At the PBE+D3(BJ) level, In$_2$SbBr (P$\bar{6}$m2) (under 1.5 GPa) shows a volume of 27.5 Å³/atom. At the MACE-MPA-0 (machine-learned potential) level, alpha-Ti (P63/mmc) shows a volume of 17.3 Å³/atom. Experiment gives it a volume of 17.64 Å³/atom (diffraction). According to DFT-PBE, ZrPdP$_2$ (P4/nmm) has a volume of 16.1 Å³/atom. At the DFT-PBE level, PdPtSbBi (P3m1) shows a volume of 22.4 Å³/atom.